Calculated properties

* PtS2, sheet: rSCAN ionization potential (IP) 6.71 eV
* CdSnO2 (space group #99): PBE theoretical energy gap 0.69 eV
* YSc2Ga2N5 (space group #44), under uniaxial strain of +1.6% in the [001] direction: PBE0 theoretical lowest direct bandgap 2.767 eV
* AgCuCl2 (space group #123): PBE cell parameter a 3.824 angstrom, unit-cell edge length c 5.397 angstrom, density ρ 5.099 g/cc, nearest-neighbor distance averaged over all atoms 2.698 angstrom
* SrSnO2, 2D sheet: r2SCAN+rVV10 theoretical energy gap 1.40 eV
* InPb (space group #221), at the lattice parameters of LiPb: PBE electronic density of states near the Fermi level (within about 0.2 eV) 0.439 states/eV per atom, Fermi velocity averaged over the Fermi surface 14.41 10⁵ m/s, elastic stiffness constant C11 110.4 GPa, elastic stiffness constant C12 127.4 GPa, elastic stiffness constant C44 42.64 GPa
* Ni4InSi (space group #187): PBE cell parameter a 4.119 angstrom, unit-cell edge length c 5.124 angstrom, density ρ 8.329 g/cc, nearest-neighbor distance averaged over all atoms 2.397 angstrom
* B20 cobalt monosilicide, -1% (001) biaxial strain: PBEsol0 theoretical energy gap 0.83 eV
* GeSi4C5 (space group I-4m2), -1.2% uniaxial strain along [110]: PET-OMat-S+D3(BJ) (machine-learned potential) volume 10.5 A^3/atom
* HgSiN2 (space group I-42d), at 2.5 GPa: PBE volume 12.3 A^3/atom
* HfSi5C5Sn (space group #156), 10 GPa: PBE (remark: doubtful) electronic density of states near the Fermi level (within about 0.4 eV) 0.192 states/eV per atom
* InGa2ScN4 (space group #111): PBEsol density ρ 5.660 g/cc, nearest-neighbor distance averaged over all atoms 2.007 angstrom, cell parameter a 4.661 angstrom, unit-cell edge length c 4.798 angstrom, average of the 4 shortest interatomic distances from the Sc site 2.076 angstrom
* In4PAs3 (space group #215), under uniaxial strain of +0.8% in the [111] direction: PBEsol theoretical energy gap 0.00 eV
* In2GaNAs2 (space group #156): PBEsol volume 21.8 A^3/atom
* tetragonal CsO2 (space group I4/mmm), -1% biaxial strain in the (001) plane: r²SCAN electronic density of states near the Fermi level (within about 0.2 eV) 2.285 states/eV per atom, Fermi velocity averaged over the Fermi surface 0.952 10⁵ m/s, strain energy 0.896 meV atom⁻¹, mean biaxial stress (tension positive) -0.624 GPa
* cubic strontium zirconium oxide: rSCAN volume 14.2 A^3/atom [observed: SrZrO3 (Pnma): volume 13.79 Å³/atom (diffraction)]
* Cr3AgO6 (space group #12): PBE+U volume 14.4 A^3/atom
* Zn2PBr (space group P-6m2): r²SCAN density ρ 4.574 g/cc, nearest-neighbor distance averaged over all atoms 2.495 angstrom, cell parameter a 4.321 angstrom, unit-cell edge length c 5.425 angstrom, average of the 5 shortest interatomic distances from the Zn site 2.582 angstrom
* Sn6Ge5Si (space group #8): PET-OMat-S (machine-learned potential) volume 29.7 A^3/atom
* FeNiB (space group #46): PBEsol cell parameter a 4.196 angstrom, cell parameter along the b axis 5.002 angstrom, unit-cell edge length c 4.972 angstrom, density ρ 7.979 g/cc, nearest-neighbor distance averaged over all atoms 2.117 angstrom, shortest B nearest-neighbour distance 2.098 angstrom
* KInH2Se2 (space group Pm): PBEsol E_f -0.35 eV atom⁻¹
* HfVO4 (space group #8): PBEsol E_f -2.95 eV atom⁻¹
* Li4Au2GaPb (space group #160), -2% (10-10) biaxial strain: MACE-MPA-0 (machine-learned potential) strain energy 3.200 meV atom⁻¹, mean biaxial stress (tension positive) -1.544 GPa
* MoWB8 (space group C2/m), +1.2% uniaxial strain along [001]: PBEsol electronic density of states near the Fermi level (within about 0.2 eV) 0.098 states/eV per atom, strain energy 2.378 meV atom⁻¹, longitudinal stress in uniaxial tension (+) or compression (−) 7.548 GPa
* GeSiC2 (space group #187), -0.75% (0001) biaxial strain: LDA strain energy 3.720 meV atom⁻¹, mean biaxial stress (tension positive) -5.460 GPa
* Mg4SiGe (space group R-3m), +1.6% biaxial strain in the (0001) plane: LDA volume 21.6 A^3/atom
* AgInB4C4 (space group #10): PET-MAD-S 1.6 (machine-learned potential) (remark: without LO-TO splitting) highest optical phonon frequency at Γ 1136 cm-1
* orthorhombic platinum monosilicide (space group #62), -4.5% (001) biaxial strain: PBEsol electronic density of states near the Fermi level (within about 0.2 eV) 0.276 states/eV per atom, strain energy 58.13 meV atom⁻¹, mean biaxial stress (tension positive) -14.03 GPa
* cubic lanthanum(III) oxide (space group #206), +0.8% (111) biaxial strain: r²SCAN cell parameter a 11.41 angstrom, density ρ 5.825 g/cc, nearest-neighbor distance averaged over all atoms 2.422 angstrom, shortest La nearest-neighbour distance 2.413 angstrom, largest La–ligand distance in the first coordination shell 2.513 angstrom, relative change in the (111) interplanar spacing -0.745 % [observed: unstrained La2O3 (cubic, Ia-3): a = 11.329 Å (powder, 298 K, minority phase in V-Fe-Ti-Cr-La alloy, 3 at% La, XRD Rietveld refinement), density 5.898 g/cm³]
* CuAuBrI (space group #25): PBEsol cell parameter a 4.209 angstrom, cell parameter along the b axis 4.261 angstrom, density ρ 7.159 g/cc, nearest-neighbor distance averaged over all atoms 2.546 angstrom, shortest Cu nearest-neighbour distance 2.465 angstrom, largest Cu–ligand distance in the first coordination shell 2.557 angstrom
* Nb2Cr2CN (space group #99), uniaxial [100] strain of -4.5%, laterally clamped: PBEsol electronic density of states near the Fermi level (within about 0.2 eV) 0.366 states/eV per atom, strain energy 42.79 meV atom⁻¹, longitudinal stress in uniaxial tension (+) or compression (−) -28.96 GPa
* SnZrSe4 (space group #82), +2% (001) biaxial strain: GLLB-SC orientationally averaged effective hole mass (harmonic average) 0.963 m0